Computed values

[r²SCAN+rVV10] SbSiTe3 (R-3): energy cost of the most favourable interchange of two atoms of different species = 1.16 eV
[r²SCAN+rVV10] Ba2LaAg5Se6 (C2/m), (100) surface: γ_surf = 0.66 J/m²
[r²SCAN+U] Cr7Ba8SbF40 (P1): bulk modulus B = 47 GPa
[DFT-r2SCAN] Nb8Sr16PO24N7 (P2/m): E_form = -2.63 eV per atom
[DFT-r2SCAN] Ti47In16Sb (Cm): bulk modulus B = 99 GPa
[DFT-PBEsol] SnZrY (P4/nmm): bulk modulus B = 80 GPa
[r²SCAN+rVV10] AgTc2Ti3 (P4/mmm): volumetric mass density = 8.00 g/cc, ΔE vs. competing phases = -5 meV per atom, cohesive energy of the solid = 5.60 eV per atom, N(EF) = 0.71 per eV per atom
[r²SCAN+rVV10] PtCd24Hg7Te32 (Cmm2): bulk modulus B = 43 GPa
[DFT-HSE06] KGe3P3 (Pmc2_1): computed bandgap energy = 1.85 eV
[r²SCAN+rVV10] uzonite (As4S5), (012) face: γ_surf = 0.19 J/m²
[DFT-HSE06] wurtzite-stannite Cu2CdGeS4 (Pmn21): computed Eg (direct) = 1.67 eV, computed electronic band gap Eg with SOC included = 1.67 eV [measured: band gap 2.05 eV (orthorhombic wurtzite-like, quoted from earlier experiment)]
[a learned potential, in random cells that it relaxed and DFT didn't] Ga2NiCo (Fm-3m), pair: Co Ni: ordering energy from a machine-learning potential, with cells relaxed by the potential rather than by DFT = -11 meV per atom